DFT results

We ran r2SCAN+D4 on the (001) surface plane of As₅H₄La₆N₂ (space group C2/m, #12) and found that its surface energy is 0.12 J/m2.
We ran r2SCAN on the (101) surface plane of La₅Si₃ (space group I4/mcm, #140) and found that its surface energy is 0.90 J/m2.
When the (10-17) surface plane of Hf₂N₅ScSrY (space group R3m, #160) is calculated with r2SCAN, the surface energy is 1.41 J/m2.
When the neutral point defect V_Ag in AgIn₃Se₅ (space group C222₁, #20) (Ag-rich regime) is calculated with r2SCAN+rVV10, the defect formation energy is 0.88 eV.
When TaWB2 (space group C2/m) is calculated with r2SCAN, the shear modulus is 212 GPa and the Young's modulus is 524 GPa.
We ran r2SCAN on the (11-20) surface plane of Mo₂N₃Pt (space group P-6m2, #187) and found that its surface energy is 2.52 J/m2.
When CaO₄RaSi (space group Pnma, #62) is calculated with PBEsol ΔSCF, scaled to measurement, the estimated energy of Ce³⁺'s lowest 4f-5d absorption is 3.33 eV.
When B₂C₃Sc₃ (space group Cmmm, #65) is calculated with r2SCAN, the energy of formation is -0.53 eV/atom.
When Al₂CuRh (space group P4/mmm, #123) is calculated with r2SCAN, the density is 6.99 g/cm³, the cohesive energy is 4.83 eV/atom and the states at Fermi level is 0.269 per eV per atom.
When CoCu₄Ni₃V₄ (space group P2/m, #10) is calculated with r2SCAN, the volume is 11.6 Å³/atom.
When AgAuV2Mo2O12 (space group P2/c) is calculated with r2SCAN+U, the density is 5.58 g/cm³ and the energy above competing phases is 56 meV/atom.
We ran r2SCAN on Ca2Ga2O5 (space group Ima2) and found that its energy of formation is -2.63 eV/atom.
When N₄NbTiZr (space group P2/m, #10) is calculated with r2SCAN, the bulk modulus is 211 GPa.
When half-Heusler AuSnY is calculated with r2SCAN, the density is 8.95 g/cm³, the energy above competing phases is -176 meV/atom and the cohesive energy is 4.56 eV/atom.
We ran r2SCAN on Cd₃S₂Se (space group Immm, #71) and found that its volume is 21.2 Å³/atom.
When the (100) surface plane of As₂Mn₃O₈ (space group P4₃32, #212) is calculated with r2SCAN+U, the surface energy is 0.80 J/m2.
When Bi₂Ge₃Te₆ (space group R-3m, #166) is calculated with r2SCAN+rVV10, the net moment is 0.00 μB/atom.
We ran r2SCAN on O₆TiW₂ (space group P4₂/mnm, #136) and found that its energy of formation is -2.45 eV/atom.
We ran r2SCAN+rVV10 on InNb₃O₆ (space group P-62m, #189) and found that its energy of formation is -2.34 eV/atom.
We ran r2SCAN on Mn3Co4Ge6 (space group Cmm2) and found that its largest atomic moment is 4.00 μB, its magnetisation is 0.70 T, its size of the spin polarisation at Fermi level is 16 % and its lead of parallel spins over the best other order is 8 meV per magnetic atom.
When AcGeRu (space group P4/nmm, #129) is calculated with r2SCAN, the density is 9.22 g/cm³, the energy above competing phases is -17 meV/atom, the cohesive energy is 5.22 eV/atom and the states at Fermi level is 0.72 per eV per atom.
When Al₂MnO₅ (space group Cc, #9) is calculated with HSE06, the calculated band gap is 2.95 eV.
We ran HSE06+D3 on Ga₆Mg₅S₆Se₉Sn (space group P31m, #157) and found that its volume is 21.7 Å³/atom.
We ran r2SCAN+U+rVV10 on the (211) surface plane of CaCu₂O₄ (space group I4₁/a, #88) and found that its surface energy is 1.60 J/m2.